| Compound | Symmetry | System | Method | Remark | Result | experimental value |
|---|---|---|---|---|---|---|
| rock-salt yttrium nitride | No. 225 | - | r2SCAN | - | density 5.83 g/cm³; energy above competing phases -334 meV/atom; cohesive energy 6.41 eV/atom | density = 5.87 g/cm³ (cubic), cohesive energy = 1197 kJ/mol (heats of formation) |
| orthorhombic Ni₂InAs | No. 59 | - | r2SCAN | - | net magnetic moment 0.0 μB per atom | - |
| scheelite-type lead molybdate | - | temperature: 300 | PBEsol | - | lattice thermal conductivity in its best direction at 300 K by the Boltzmann equation in PBEsol 1.43 W/(m K); mean lattice thermal conductivity with one isotope of each element at 300 K by the Boltzmann equation in PBEsol 1.38 W/(m K); share of the heat-carrying phonons' scattering that is by four-phonon collisions at 300 K by the Boltzmann equation in PBEsol 14.6 %; free path beyond which half of the heat is carried at 300 K by the Boltzmann equation in PBEsol 5.9 nm; lattice thermal conductivity along a at 300 K by the Boltzmann equation in PBEsol 1.43 W/(m K); lattice thermal conductivity along b at 300 K by the Boltzmann equation in PBEsol 1.43 W/(m K) | thermal conductivity = 1.5 W/(m K) (295 K, quoted from Pinnow et al.) |
| NaMgBi | P4/nmm | - | r2SCAN+rVV10 | - | volume 28 Å³ per atom | - |
| AlS | P63/mmc | - | r2SCAN | - | calculated least direct gap 2.83 eV | - |
| orthorhombic Hg₂ZnTe₃ | No. 44 | - | r2SCAN | - | volume 33 Å³ per atom | - |
| SrPt4P6 | C2/c | - | r2SCAN | - | bulk modulus 154 GPa | - |
| LiBiO2 | P21/c | gap: G0W0 | the Bethe-Salpeter equation (on r2SCAN's bands) | - | binding energy of the lowest singlet exciton by the Bethe-Salpeter equation 0.312 eV; height of the first bright exciton above the lowest singlet 5 meV; separation of the lowest singlet from the first that isn't dark 5 meV; total oscillator strength of the first bright exciton 1.35 per nm³; best-polarised oscillator strength of the first bright exciton 4.1 per nm³; height of the lowest singlet exciton above the lowest triplet 106.1 meV | - |
| Ca4MgNi3H12 | Im-3m | - | r2SCAN, from the optical spectrum | - | plasma energy of the free electrons 3.57 eV | - |
| rhombohedral In₄Te₂S | No. 166 | - | r2SCAN+rVV10 | - | bulk modulus 44 GPa | - |
| tetragonal Co₄PtGa₅ | No. 83 | (100) slab | r2SCAN | - | work function 4.6 eV | - |
| antifluorite Mg2Sn | Fm-3m | - | r2SCAN | - | shear modulus 36 GPa; Young's modulus 87 GPa | shear modulus = 34.2 GPa (single crystal, isotropic average of measured single-crystal elastic constants) |
| monoclinic Tl₂CoMnO₆ | No. 14 | carriers: electrons | HSE06 with spin-orbit coupling where it matters | without spin-orbit coupling | mean electron effective mass 0.29 electron masses | - |
| trigonal Li₂MgHf₆Zr₃N₁₂ | No. 164 | - | r2SCAN | - | least plasma energy over polarisations 4.78 eV; ratio of the second-greatest to the greatest of the three principal plasma energies 1; share of sunlight that a flat surface absorbs 42 %; transmittance of daylight through a film 10 nm thick 88 %; plasmonic quality −ε1/ε2 at 633 nm 0.64; reflectance at 633 nm 35 % | - |
| orthorhombic Fe₂TiO₅ (ferric titanate) | No. 36 | - | r2SCAN+U | - | largest atomic moment 3.89 μB; magnetisation 0.00 T; lead of parallel spins over the best other order -159 meV per magnetic atom | - |
| Mn7Sb2S10 | C2/m | - | PBEsol, on the structure from r2SCAN+rVV10, of the electrons alone, at long wavelengths | - | refractive index in PBEsol 3.952; birefringence in PBEsol 0.673 | - |